According to PET-MAD-S 1.6 (machine-learned potential), Hf2ScN (P63/mmc) (+3% biaxial strain in the (10-10) plane) has a volume of 18.6 Å³ per atom.
According to DFT-r2SCAN, tetragonal In3Al2B2N7 (I4mm) (pressure: 6 GPa) has a volume of 9.9 Å³ per atom.
At the DFT-PBEsol level, YPd5Al2 (I4/mmm) (at 20 GPa) shows a volume of 13.9 Å³ per atom.
According to EAM (force field), orthorhombic Co3AlCu3 (Imm2) has a volume of 12.2 Å³ per atom.
At the MS2 level, cubic Ba2MoWO6 (Fm-3m) (remark: doubtful: the cell isn't fully relaxed) shows a volume of 13.2 Å³ per atom.
According to MACE-MPA-0 (machine-learned potential), hexagonal NaInAsH (P6_3mc) has a volume of 22.0 Å³ per atom.
According to HSE06+D3, triclinic C28H24N2O4S4 (P-1) has a volume of 10.4 Å³ per atom. As measured, it has a volume of 10.78 Å³/atom (296 K, diffraction).
At the rVV10 level, triclinic C6H18N8O6S2 (P-1) shows a volume of 9.1 Å³ per atom. In the lab, C6H18N8O6S2 (P-1) shows a volume of 9.19 Å³/atom (100 K, diffraction).
According to DFT-PBEsol, YCsO2 (P63/mmc) has a volume of 20.2 Å³ per atom.
At the PET-OMat-S+D3(BJ) (machine-learned potential) level, monoclinic Hf2N2O (C2/m) ((001) in-plane biaxial strain of -1%) shows a volume of 11.6 Å³ per atom.
At the PET-OMat-S (machine-learned potential) level, monoclinic InHfTi2N4 (P2/m) shows a volume of 11.0 Å³ per atom.
At the DFT-r2SCAN level, Rb2Si2Se5 (C2/c) shows a volume of 32.8 Å³ per atom.
At the SevenNet-0 (machine-learned potential) level, triclinic TiNiAl4 (P-1) shows a volume of 15.2 Å³ per atom.
At the DFT-HSE06 level, trigonal Ir5NiCu4 (P3m1) shows a volume of 13.1 Å³ per atom.
According to PET-OMat-S (machine-learned potential), tetragonal PdNiAu6 (I4/mmm) has a volume of 16.7 Å³ per atom.
According to DFT-r2SCAN, triclinic Pd3P2O8 (P-1) has a volume of 13.7 Å³ per atom.
At the DFT-PBEsol level, ScAlN2 (C2/m) shows a volume of 9.9 Å³ per atom.
According to EAM (force field), Ti2Ag (I4/mmm) (-0.75% uniaxial strain along [001]) has a volume of 17.9 Å³ per atom.
According to DFT-PBEsol, trigonal Y3NiCd2 (P-3m1) has a volume of 22.8 Å³ per atom.
According to DFT-PBEsol, hexagonal KAlO2 (P6_3/mmc) has a volume of 11.1 Å³ per atom. Measurements on KAlO2 (Pbca) find a volume of 14.35 Å³/atom (diffraction).
According to DFT-r2SCAN, orthorhombic MgLu3Rh3Cu2 (Amm2) ((001) in-plane biaxial strain of +1.6%) has a volume of 18.1 Å³ per atom.
According to DFT-r2SCAN, orthorhombic NiSe (Cmcm) has a volume of 15.2 Å³ per atom. Experimentally, NiSe (P63/mmc) has a volume of 15.51 Å³/atom (diffraction).
According to vdW-DF3-opt2, tetragonal Y5NiSe4 (I4/m) has a volume of 23.3 Å³ per atom.
According to DFT-PBEsol, orthorhombic MoRu5 (Cmmm) has a volume of 13.7 Å³ per atom.
According to PET-OMat-S (machine-learned potential), tetragonal K6ZnCdH10 (I-42m) ((001) in-plane biaxial strain of -2%) has a volume of 18.1 Å³ per atom.
According to DFT-PBEsol, tetragonal AgCu2Cl4 (P-42m) has a volume of 22.5 Å³ per atom.
At the r²SCAN+rVV10 level, monoclinic C6H18I2N2Pd (C2/m) shows a volume of 11.4 Å³ per atom.
According to DFT-PBEsol, monoclinic TaNbN (Cm) ((001) in-plane biaxial strain of -0.75%) has a volume of 13.0 Å³ per atom.
According to vdW-DF-cx, In2TeSe (Fmmm) (-0.75% biaxial strain in the (010) plane) has a volume of 29.8 Å³ per atom.
At the PET-MAD-S 1.6 (machine-learned potential) level, stannite Cu2HgSiTe4 (I-42m) (-1% uniaxial strain along [100]) shows a volume of 28.0 Å³ per atom.
According to BEEF-vdW, orthorhombic Hg5Se3Te2 (Imm2) (pressure: 1 GPa) has a volume of 33.4 Å³ per atom.
According to DFT-HSE06, cubic Fe7InN2 (Fm-3m) ((001) in-plane biaxial strain of +1.5%) (remark: doubtful) has a volume of 12.0 Å³ per atom.